Simulation summary

Calculations on D023 HfAl₃ with GGA-PBE yield an enthalpy of formation of -0.40 eV per atom. Experiment gives it a formation enthalpy of -148 kJ/mol, or -0.384 eV per atom (give or take 0.021, at 300 K, by direct drop calorimetry).